First-principles data

Crystal & Space group & System & Theory & Remark & Result & lab value \\
\hline
monoclinic Zr$_2$SiGe & C2/m, monoclinic & - & r2SCAN & - & density 6.243 g/cm3; average nearest-neighbor distance 2.724 Å; cell parameter a 5.069 Å; lattice parameter b 3.965 Å; c 7.545 Å; angle β between the conventional lattice vectors a and c 96.59 deg & - \\
cubic lithium thallium indium fluoride LiTl$_2$InF$_6$ & Fm-3m, cubic & +2% uniaxial strain along [001] & PBE & without LO-TO splitting & highest phonon wavenumber at q = 0 (without LO–TO splitting) 451 cm⁻¹ & - \\
orthorhombic Al$_4$P$_3$As & Pmm2, orthorhombic & - & vdW-DF-cx & doubtful & hole effective mass (harmonic mean over directions) 0.328 m₀ & - \\
SnSiO4 & C2221 & - & SevenNet-l3i5 (machine-learned potential) & - & heat of formation -2.0 eV atom⁻¹ & - \\
tetragonal lead monoxide & - & +1.5% biaxial strain in the (001) plane & LDA & - & volume 19 Å^3/atom & unstrained PbO (P4/nmm): volume 19.63 Å³/atom (78 K, diffraction) \\
hexagonal Y-Co compound YCo$_5$ & P6/mmm, hexagonal & - & AM05 & - & magnetization M 1.1 μB per atom & saturation moment per atom 1.283 μB (powder, 4.24 K, magnetization in fields up to 70 kOe) \\
MnFeNi6 & P4/mmm & -0.8% biaxial strain in the (001) plane & MEAM (force field) & - & volume 11 Å^3/atom & - \\
orthorhombic tantala & Cmmm, orthorhombic & +3% uniaxial strain along [100] & PBEsol & - & hole effective mass (harmonic mean over directions) 2.248 m₀; strain energy 9.847 meV per atom; stress along the uniaxial loading direction (positive for tension) 7.714 GPa & - \\